Q: What does DFT (PBE) give for a sheet of MoReTe4?
A: The work function is 4.36 eV.

Q: What does revPBE give for ordered In0.5Al0.5N [P3m1, No. 156] (+1% biaxial strain in the (0001) plane)?
A: The hole mass (harmonic mean over directions) is 0.413 m_e.

Task: estimate the DFT (PBEsol) result for SrMg2Sb2 [P-3m1, No. 164].
Answer: hole mass (harmonic mean over directions) 0.218 m_e

Task: estimate the mBJ result for Mg2HfGeO6 [R3] (remark: doubtful).
Answer: hole mass (harmonic mean over directions) 2.086 m_e

Q: What does GW (G₀W₀@LDA) give for rock salt potassium fluoride?
A: The calculated smallest direct gap is 10.20 eV.
Measurements on it find a band gap of 11.0 eV.

Q: What does WC give for RuCu [Pm-3m, No. 221] (at 12 GPa)?
A: The density of states within about 0.2 eV of the Fermi level is 1.160 states/eV per atom and the mean Fermi velocity is 4.009 10⁵ m/s.

Task: estimate the GFN1-xTB (tight binding) result for AlB6N4As3 [Cm, No. 8].
Answer: density of states within about 0.4 eV of the Fermi level 0.165 states/eV per atom

Q: What does DFT (PBEsol) give for β-tridymite silicon(IV) oxide (-2% uniaxial strain along [1-100])?
A: The mean transverse strain is 0.667 %.

Q: What does DFT (PBEsol) give for ZrTi2O6 [C2]?
A: The mean distance to the nearest neighbour is 1.824 Å, the lattice constant a is 10.34 Å and the mean distance from the Zr site to its 4 nearest neighbours is 1.955 Å.

Task: estimate the HSE06@PBE result for ordered WS0.75Se1.25 [P3m1, No. 156] (P3m1 order with 30% unlike pairs).
Answer: calculated band gap 1.14 eV

Task: estimate the DFT (PBEsol) result for Pb4Nb2O9 [P-3m1, No. 164].
Answer: calculated smallest direct gap 2.527 eV

Task: estimate the DFT (LDA) result for WMoS2Te2 [P-6m2].
Answer: lowest optical phonon at the zone centre (negative if imaginary) 29.70 cm⁻¹

Task: estimate the DFT (PBE) result for orthorhombic zinc germanium dinitride [Pna2_1, No. 33] (+2.4% biaxial strain in the (001) plane).
Answer: volume 12.2 Å³/atom
Experimentally, unstrained ZnGeN2 (Pna21) has a volume of 11.40 Å³/atom (diffraction).

Task: estimate the HSEsol result for wurtzite gallium(III) antimonide [P6_3mc, No. 186] (remark: doubtful: the result may owe much to the strain of another method's geometry).
Answer: calculated smallest direct gap 0.384 eV
In the lab, GaSb (P63mc) shows a band gap of 0.84 eV (nanostructure, monochromated valence EELS onset).

Task: estimate the DFT (PBE) result for hexagonal dinickel phosphide (-2.4% uniaxial strain along [0001]).
Answer: mean transverse strain 0.881 %

Task: estimate the PW91 result for SmNd [P6_3/mmc, No. 194].
Answer: largest spin moment on one atom 5.867 μB